First-principles data

Compound & Symmetry & Method & Result & experiment \\
\hline
nickel(II) oxalate & P2$_1$/c, no. 14 & r2SCAN+U & magnetization M 0.00 μ_B/atom & - \\
GaAl$_3$N$_4$ & Pmn2$_1$, no. 31 & HSE & theoretical E$_{gap}$ 4.96 eV & Al0.75Ga0.25N (alloy, wurtzite, P63mc): band gap = 5.25 eV (film, 300 K, deep-UV photoluminescence) \\